{"formula": "In2SbAsSeTe5", "sg": "Pm", "xc": "PBE+D3(BJ)", "shortest distance from Te to its first shell of neighbours [Å]": 2.781, "longest distance from Te to its first shell of neighbours [Å]": 3.098}
{"formula": "Nb5O12", "sg": "C2", "case": "under biaxial strain of -0.8% in the (100) plane", "xc": "PBE", "lattice constant a [Å]": 11.57, "lattice constant b [Å]": 7.899, "lattice constant c [Å]": 6.566, "density [g/cm³]": 3.814, "mean distance to the nearest neighbour [Å]": 1.866, "shortest distance from Nb to its first shell of neighbours [Å]": 1.847}
{"formula": "Sn3BrI5", "sg": "P3m1", "xc": "r2SCAN+rVV10", "elastic constant C13 [GPa]": 9.92, "elastic constant C33 [GPa]": 20.15, "elastic constant C44 [GPa]": 6.09, "Poisson's ratio (Hill average)": 0.297}
{"formula": "AlGaO3", "sg": "R3c", "case": "under biaxial strain of -1.6% in the (0001) plane", "xc": "PBE", "hole mass (harmonic mean over directions) [m_e]": 1.450, "energy relative to the unstrained cell [meV/atom]": 8.005, "mean in-plane stress, positive in tension [GPa]": -8.348}
{"formula": "MoS2Se2V", "sg": "P-6m2", "xc": "LDA", "remark": "doubtful: it includes the strain energy of another functional's geometry", "energy of formation [eV per atom]": -0.90}
{"formula": "Pb3S2Se", "sg": "P-3m1", "xc": "HSE06@PBE", "calculated band gap [eV]": 0.60}
{"formula": "AsGa2N", "sg": "R3m", "case": "+2.25% [11-20]/[0001] shear strain", "xc": "PBE", "mean distance to the nearest neighbour [Å]": 2.112, "shortest distance from As to its first shell of neighbours [Å]": 2.361, "longest distance from As to its first shell of neighbours [Å]": 2.485}
{"formula": "InSbSe3", "sg": "R3m", "case": "under biaxial strain of +0.75% in the (0001) plane", "xc": "mBJ", "mean electron mass [electron masses]": 0.22}
{"formula": "ordered SrHf0.5Ti0.5O3", "sg": "P4/mmm", "case": "under biaxial strain of +4.5% in the (110) plane", "xc": "GLLB-SC", "mean electron mass [electron masses]": 1.07}
{"formula": "Al5Ni2", "sg": "I4/mmm", "case": "+2.4% uniaxial deformation along [110]", "xc": "PBEsol", "calculated band gap [eV]": 0.00}
{"formula": "O5SnW", "sg": "I4mm", "case": "at a pressure of 20 GPa", "xc": "PBEsol", "volume [Å³ per atom]": 14.7}
{"formula": "rutile F2Ni", "sg": "P4_2/mnm", "expt.": "volume 11.11 Å³/atom (diffraction)", "xc": "PET-OMat-S (machine-learned potential)", "volume [Å³ per atom]": 11.5}